Calculated properties

formula & space group & system & functional & remark & result & observed \\
\hline
BSeF & R3m & - & r2SCAN+D3(BJ) & doubtful: two programs disagree under rev-vdW-DF2 & orientation-averaged phonon thermal conductivity at room temperature 16.97 W m-1 K-1; κ_lat ⊥ c at room temperature 24.61 W m-1 K-1; lattice thermal conductivity κ_L along c at room temperature 1.691 W m-1 K-1; average lattice thermal conductivity of the isotopically pure crystal at room temperature 17.42 W m-1 K-1 & - \\
orthorhombic ordered SnS₁.₅Te₀.₅ & #31 & - & LDA & doubtful: it includes the strain energy of another functional's geometry & ΔE_f -0.33 eV atom⁻¹ & - \\
monoclinic lithium barium iodide (Li₂BaI₄) & #12 & - & PBEsol & doubtful: it relaxed to a cell whose proportions differ from the given one's by over 8% & bulk modulus B 7 GPa & - \\
Pt3Ni2In & P4/mmm & - & PBEsol & - & theoretical density 15.92 g/cm^3; average nearest-neighbor distance 2.621 angstrom; cell parameter a 2.879 angstrom; c-axis lattice parameter 10.29 angstrom; ⟨d_NN⟩ (In site, 12-fold coordination) 2.843 angstrom & - \\
rhombohedral ordered In₀.₂₅Al₀.₇₅P₀.₅As₀.₅ & #160 & under biaxial strain of +1% in the (0001) plane & SevenNet-0 (machine-learned potential) & - & average volume per atom 23.7 Å³/atom & - \\
KAgZnSeS & P-1 & - & PBEsol+D3(BJ) & - & average volume per atom 23.0 Å³/atom & - \\
TlInF2 & Imma & - & r2SCAN+rVV10+SOC & - & conduction-band effective mass 0.36 m_e & - \\
Hg7Cu & Fmmm & - & LDA & - & average volume per atom 20.7 Å³/atom & - \\
FeB-type titanium monoboride & - & - & LDA & - & average volume per atom 10.2 Å³/atom & volume 10.67 Å³/atom (diffraction) \\
tetragonal AgAl intermetallic & #129 & - & MS2 & - & density of states within about 0.4 eV of the Fermi energy 0.238 states/eV per atom & - \\
Mg2Cu2SnSb & P-4m2 & - & PET-OMAD-S (machine-learned potential) & - & v_t (polycrystal) 2.549 km s⁻¹; θ_D from the mean sound velocity 314.2 K & - \\
tetragonal SbAsO₄ & #88 & - & BEEF-vdW & - & ΔE_f -1.21 eV atom⁻¹ & - \\
rhombohedral AlB₃N₃P & #160 & - & GFN1-xTB (tight binding) & without LO-TO splitting & top zone-centre optical mode 1068 cm-1 & - \\
hexagonal TlGaSSe & #186 & under biaxial strain of +3.6% in the (0001) plane & SCAN+rVV10 & - & energy difference ΔE with respect to the unstrained lattice 20.42 meV per atom; ⟨σ_∥⟩ (tension positive) 3.110 GPa & - \\
tetragonal Ta₅Fe intermetallic & #123 & under biaxial strain of -1.2% in the (100) plane & PBEsol+DMFT & - & computed energy band gap 0.00 eV & - \\
trigonal indium aluminum phosphide (InAl₂P₃) & #156 & - & PBEsol & without LO-TO splitting & top zone-centre optical mode 437 cm-1 & - \\